ZrTiVN3 [P3m1, No. 156], -1.5% equibiaxial strain in (11-20) by DFT (r2SCAN) -> near-Fermi-level density of states (DOS, window half-width ≈ 0.2 eV) 0.504 states/eV per atom, E_strained − E_unstrained 8.210 meV per atom, ⟨σ∥⟩ (tension positive) -8.555 GPa
CuPt3Au3In3 [P3m1, No. 156] by DFT (r2SCAN) -> near-Fermi-level density of states (DOS, window half-width ≈ 0.2 eV) 0.335 states/eV per atom
Pr2Fe2O3Se2 [I4/mmm, No. 139] by DFT (r2SCAN) -> magnetization M 1.33 Bohr magnetons per atom
BaBi2PdO5 [P4/mbm, No. 127] by DFT (r2SCAN) -> threshold energy for strong absorption (10 per micrometer) 1.911 eV, R(589 nm) 30.95 %, n(589 nm) 3.326, k at 589 nm 0.745, n(193 nm) 1.633, k at 193 nm 1.633
CoPt3 [Pm-3m, No. 221], ε = +1% along [001], all other strain components zero by MS-PBEl -> magnetization M 0.77 Bohr magnetons per atom; vs experiment: unstrained Co0.25Pt0.75 (Pm-3m): saturation moment per atom 0.7 μB
C3H6N10O3 [P1, No. 1], under 6 GPa by optB88-vdW -> reciprocal of the direction-averaged inverse hole effective mass 1.815 m0
MoZn4Cd2 [I4/mmm, No. 139] by hybrid DFT (HSE06) -> elastic stiffness c44 61.16 GPa, isotropic Poisson ratio (VRH) 0.271, longitudinal acoustic velocity (polycrystalline average) 4.515 km/s, vt (polycrystal) 2.529 km/s, Debye temperature from elastic constants 319.0 K
Li2SrSnSe4 [I-42m] by DFT (r2SCAN) -> a-axis length 7.034 Å, c 8.300 Å, crystallographic density Dx 4.335 g/cm3, mean nearest-neighbor separation 2.635 Å
MnZn2Al6 [P-62c] by DFT (LDA) -> near-Fermi-level density of states (DOS, window half-width ≈ 0.4 eV) 0.473 states/eV per atom, max. atomic spin moment ms 0.000 μB, spin polarization near the Fermi level 2.75 %
pavonite (AgBi3S5), +3% equibiaxial strain in (100) by r2SCANh -> computed direct gap Eg,dir 1.139 eV; vs experiment: unstrained AgBi3S5 (C2/m): band gap 0.6 eV (polycrystal, 295 K, diffuse reflectance absorption edge)
FeCl2F6 [R-3] by r2SCAN+D3(BJ) -> magnetization M 0.22 Bohr magnetons per atom
PSF3 [Pmn2_1, No. 31], under 2 GPa by DD-r2SCANH -> computed band gap Eg 8.48 eV
Y2ZnSnO6 [C2/m] by DFT (r2SCAN) -> enthalpy of formation -2.78 eV/atom
Cd3In2Al [Cmmm], -1.2% biaxial strain in the (001) plane by DFT-PBEsol -> volume 22.2 Å3/atom
Ba2HfSe4 [I4/mmm, No. 139] by DFT (LDA) -> computed band gap Eg 0.39 eV
Sc2In2AlN5 [R-3m], R-3m order with 0% unlike pairs by hybrid DFT (HSE06) -> computed band gap Eg 2.57 eV
C7H5As [Pc, No. 7] by HSE06+D3 -> computed direct gap Eg,dir 3.736 eV
Ge3PbC4 [Pm, No. 6] by DFT (LDA) -> near-Fermi-level density of states (DOS, window half-width ≈ 0.2 eV) 0.271 states/eV per atom
Nb11W [Immm], at 20 GPa by hybrid DFT (HSE06) -> computed band gap Eg 0.00 eV
Mn2GeI6 [C2/m, No. 12] by rVV10 -> magnetization M 1.11 Bohr magnetons per atom
Mg3ZnO4 [Pmmm, No. 47], +2% equibiaxial strain in (100) by DFT (LDA) -> E_strained − E_unstrained 8.694 meV per atom, ⟨σ∥⟩ (tension positive) 7.291 GPa
SnGe4C [Cm, No. 8] by PET-OMAD-S (machine-learned potential) -> lowest q = 0 optical phonon frequency ν_opt (minus sign if imaginary) 62.07 1/cm
NbPd2 [Immm, No. 71], +1.2% equibiaxial strain in (001) by DFT-PBEsol -> volume 15.5 Å3/atom
BiSe2 [P-1], at 2 GPa by rVV10 -> a-axis length 4.094 Å, b 5.778 Å, c 7.870 Å, crystallographic density Dx 7.122 g/cm3, mean nearest-neighbor separation 2.651 Å, d_min(Bi–first shell) 2.755 Å